crystal & space group & system & functional & volume per atom [A^3/atom] & measured \\
\hline
KBiNb$_2$O$_6$ & Fm$\bar{3}$m & - & r2SCAN meta-GGA & 13.1 & - \\
Ag$_3$PS$_4$ & Pmn2$_1$ & - & DFT (PBEsol) & 20.6 & volume 21.32 Å³/atom (diffraction) \\
LiF & - & - & DFT (PBE) & 8.4 & volume 8.17 Å³/atom (diffraction) \\
TaMoN & P4/nmm & -1.6% uniaxial strain along [100] & DFT (PBE) & 12.4 & unstrained TaMoN (P4/nmm): volume 12.34 Å³/atom (diffraction) \\